When ordered Mg₀.₁₂₅Zn₀.₈₇₅Se (F-43m, no. 216) is calculated with r2SCAN meta-GGA, the density is 4.99 g/cm³, the energy above competing phases is 9 meV/atom and the cohesive energy is 2.93 eV/atom.

We ran r2SCAN+rVV10, harmonic on Fr₅InTe₄ (I222, no. 23) and found that its lowest optical phonon at Γ (negative if imaginary) by r2SCAN is 25 cm⁻¹, its highest phonon at Γ without the LO shift by r2SCAN is 157 cm⁻¹, its lowest phonon among the waves that double the cell (negative if imaginary) by r2SCAN is -8 cm⁻¹, its most imaginary phonon (negative, or 0 if there is none) by r2SCAN is -8 cm⁻¹ and its top of the phonon spectrum by r2SCAN is 166 cm⁻¹.

We ran r2SCAN meta-GGA on AlF₃ (P4₂/m, no. 84) and found that its volume is 11 Å³/atom. In experiments on AlF3 (R-3c), the volume is 10.90 Å³/atom (diffraction).

When FePdF4 (P-3) is calculated with r2SCAN+U, the formation energy is -2.0 eV/atom.

When AgAsSe₃ (P-1, no. 2) is calculated with r2SCAN+rVV10, the volume is 27 Å³/atom.

We ran r2SCAN meta-GGA on the (001) surface of C7HN (Pnma) and found that its surface energy is 0.1 J/m2.

When Cs₂NiAs₂ (Cmcm, no. 63) is calculated with r2SCAN meta-GGA, the density is 4.86 g/cm³, the energy above competing phases is -34 meV/atom and the cohesive energy is 2.89 eV/atom.

We ran r2SCAN meta-GGA on Ni₂TaGa (Fm-3m, no. 225) and found that its net magnetic moment is 0.0 μB/atom.

When YAl₃S₆ (C2/c, no. 15) is calculated with r2SCAN+rVV10, the volume is 20 Å³/atom.

We ran r2SCAN+DMFT at 600 K with a fixed double counting, paramagnetic on TiFe₂Zn (Fm-3m, no. 225) (double counting: fixed, bands: r2scan, kelvin: 600) and found that its paramagnet's gap by DMFT is 0.0 eV, its paramagnet's largest lasting local moment along one axis by DMFT is 0.75 μB and its largest instantaneous local moment along one axis by DMFT is 1.86 μB.

We ran r2SCAN meta-GGA on LuFe2Zn4 (I4/mmm) (remark: the magnetic order is undecided) and found that its net magnetic moment is 0.7 μB/atom.

When Zr₂S₅ (C2/m, no. 12) is calculated with r2SCAN+rVV10, the volume is 22 Å³/atom.